cubic potassium hexachlorotantalate(IV) (Fm-3m, no. 225) / LDA / formation energy -1.80 eV/atom [experimental value: formation enthalpy = -1684 kJ/mol (powder, 298.15 K, National Bureau of Standards evaluation of thermochemical measurements)]
Au5Bi (R32) / PBE+D3(BJ) (remark: doubtful: it includes the strain energy of another functional's geometry) / formation energy 0.04 eV/atom